In2GaSb3 (space group Imm2) by SevenNet-0 (machine-learned potential) -> Debye temperature from elastic constants 160.8 K
ZrTa2W3C6 (space group Cm), under uniaxial strain of -1.6% in the [010] direction by PET-OMat-S (machine-learned potential) -> strain energy 3.382 meV/atom, σ_uniaxial (tensile > 0) -6.258 GPa
GeSnS2 (space group Pma2) by HSE06@PBE -> calculated Eg 1.14 eV
LiPtGa2 (space group Fm-3m) by SevenNet-l3i5 (machine-learned potential) -> cell volume per atom 14.7 Å³ per atom; vs expt.: volume = 13.87 Å³/atom (diffraction)
In5Al2N5Sb2 (space group R3m) by r²SCAN -> electronic DOS in a window of about ±0.4 eV centered on the Fermi energy 0.166 states/eV per atom
tetragonal BaTiO3 (space group P4mm) by GGA-PBEsol -> calculated minimum direct energy gap 2.218 eV; vs expt.: smallest direct gap = 3.05 eV (tetragonal, single crystal, 298 K, from k^2 extrapolation, optical absorption edge)
SnSi3O8 (space group Immm) by GGA-PBEsol -> formation energy -2.44 eV atom⁻¹
VPBr, atomically thin sheet, strained -1% along both in-plane axes by DFT-LDA (remark: doubtful: the smearing may have much effect on the result) -> magnetic moment per atom 0.00 μB/atom
Pb4Ga (space group I4/mmm) by PET-MAD-S 1.6 (machine-learned potential) -> modulus of rigidity (Hill average) 5.65 GPa, E_Hill 16.27 GPa, c11 60.72 GPa, c12 36.26 GPa, c13 41.12 GPa, c33 52.23 GPa
HfZrGe2O8 (space group I-4), -0.8% biaxial strain parallel to (001) by GGA-PBEsol -> electron band mass 0.76 m_0
NbAl5 (space group R-3c) by GGA-PBEsol (remark: doubtful: the average over energy may be far from the value at the Fermi level itself, and can even change the other way) -> electronic DOS in a window of about ±0.4 eV centered on the Fermi energy 0.296 states/eV per atom
Mo2SeTe3, atomically thin sheet, strained +0.75% along both in-plane axes by optB86b-vdW -> electronic DOS in a window of about ±0.2 eV centered on the Fermi energy 0.323 states/eV per atom
TlRbSn2I6 (space group P4/mmm) by PET-OMat-S (machine-learned potential) -> formation energy -0.81 eV atom⁻¹
In5Ga3Se5S3 (space group Pm), +1% biaxial strain in the (001) plane by PBE+D3(BJ) -> electron band mass 0.09 m_0
HfVO4 (space group P-4m2), on the lattice of HfSnO4 by RPBE -> largest on-site spin moment 1.116 μ_B
CdGa2O4 (space group R3m), shear strain of +4.5% between the [1-100] and [0001] directions by GGA-PBE -> calculated Eg 1.47 eV; vs expt.: unstrained CdGa2O4 (Fd-3m): band gap = 3.5 eV (powder, diffuse reflectance)
LiPdAl2 (space group Fm-3m), P = 5 GPa by GGA-PBEsol -> c44 112.8 GPa, Hill-averaged Poisson ratio 0.285, polycrystalline P-wave velocity 6.585 km s⁻¹, polycrystalline transverse sound velocity 3.610 km s⁻¹, Debye temperature from elastic constants 504.9 K
CdZnTe2 (space group P-4m2), -0.8% uniaxial strain along [001] by HSE06@PBE -> calculated minimum direct energy gap 1.474 eV
SnSi3Ge4 (space group Amm2), -2% biaxial strain in the (001) plane by GFN1-xTB (tight binding) -> strain energy 6.245 meV/atom, average in-plane normal stress (+ tensile, − compressive) -2.123 GPa
PbTiBr6, atomically thin sheet, εxx = +3.2%, other strain components zero, x ∥ shortest lattice vector by GGA-PBEsol -> electron affinity (EA) 5.26 eV
rocksalt BaS (space group Fm-3m), +1% biaxial strain parallel to (001) by GW (G0W0@LDA) -> calculated minimum direct energy gap 3.731 eV; vs expt.: unstrained BaS (NaCl structure, Fm-3m): smallest direct gap = 3.94 eV (2 K, at X)
TiSn2S3Se3 (space group P3m1), -2.25% biaxial strain in the (0001) plane by PBE+D3(BJ) -> strain energy 10.79 meV/atom, average in-plane normal stress (+ tensile, − compressive) -3.312 GPa
CdAl4O7 (space group C2/c) by r²SCAN -> minimum first-shell distance around Al 1.731 Å, longest Al–neighbour distance in the first coordination sphere 1.801 Å
In2PO5 (space group P-1), (001)-plane biaxial strain: -1.5%, cell clamped out of plane by GGA-PBEsol (remark: doubtful) -> directionally averaged hole effective mass (harmonic mean) 2.132 m_0
HfTiO4 (space group Pmmm), +1% biaxial strain parallel to (001) by r²SCAN -> cell volume per atom 11.7 Å³ per atom
Ni3Cu3Sn2 (space group Pm), P = 6 GPa by GGA-PBE -> cell volume per atom 13.2 Å³ per atom
WTi3Si4 (space group Pmm2) by PET-OMat-S (machine-learned potential) -> cell volume per atom 14.9 Å³ per atom
In2NAs (space group R3m), +2% strain along the [0001] axis, no transverse cell relaxation by r²SCAN -> mean nearest-neighbour distance 2.340 Å, minimum first-shell distance around In 2.173 Å, longest In–neighbour distance in the first coordination sphere 2.630 Å
Cs2BrI (space group P4/mmm) by GGA-PBEsol -> modulus of rigidity (Hill average) 4.95 GPa, E_Hill 12.91 GPa, c11 17.48 GPa, c12 12.40 GPa, c13 3.05 GPa
tetragonal BaFe2As2, -0.5% biaxial strain parallel to (001) by GGA-PBE (remark: doubtful) -> cell volume per atom 19.7 Å³ per atom; vs expt.: unstrained BaFe2As2 (I4/mmm): volume = 20.43 Å³/atom (293 K, diffraction)
Ga3AlN4 (space group P-43m), +3% biaxial strain parallel to (110) by PET-OMat-S (machine-learned potential) -> strain energy 24.32 meV/atom, average in-plane normal stress (+ tensile, − compressive) 10.83 GPa
Ge2As2Te5 (space group P-3m1) by rVV10 -> cell volume per atom 29.1 Å³ per atom